Computed values

tetragonal SrTiO3 (space group I4/mcm), (100) surface, 5.5 Å film by GGA-PBEsol -> theoretical Eg 3.18 eV [lab value: SrTiO3 (perovskite, I4/mcm): band gap = 3.25 eV (single crystal, 8 K, time-gated photoluminescence)]
ordered Ta₀.₅Nb₀.₅P (space group Cm, no. 8) by GGA-PBE (remark: doubtful: it includes the strain energy of another functional's geometry) -> ΔEf -0.99 eV per atom
GaInAl₂N₃As (space group Amm2, no. 38) by DFT-LDA (remark: doubtful: it includes the strain energy of another functional's geometry) -> alloy formation enthalpy from the Amm2 parent compounds In₃GaN₃As and Al₃GaN₃As -63.35 meV atom⁻¹
ReCoP (space group Pnma) by GGA-PBE -> unit cell dimension a 5.626 Å, length of lattice vector b 3.794 Å, c-axis length 6.709 Å, crystallographic density Dx 12.81 g/cm^3, mean NN distance 2.221 Å, closest atom–atom distance 2.163 Å
PtZrHfS₆, neutral sulfur antisite on the platinum site (SPt) in a sheet, 36-atom cell, chemical potentials of the pure elements by PET-MAD-S 1.6 (machine-learned potential) -> E_f 2.23 eV
ordered Hf₀.₅Ti₀.₅SSe (space group P2/m, no. 10), 2D form, 1 layer thick by GGA-PBE (remark: doubtful) -> DOS within ~0.2 eV of EF 0.112 states/eV per atom
bronze-phase TiO₂, (100) face, d_slab = 17.5 Å by GGA-PBEsol -> valence band maximum below the vacuum level 7.51 eV [lab value: TiO2 (anatase, I41/amd): ionisation energy = 7.3 eV (valence band maximum relative to vacuum)]
NaNCO (space group R3m, no. 160), cadmium-for-sodium substitution (CdNa), substitution level 1/8 by r²SCAN -> unit cell dimension a 3.611 Å, c-axis length 15.11 Å, doped-site bond distance d_avg, averaged over the 6 nearest neighbours 2.606 Å, relative change in volume per atom 3.102 %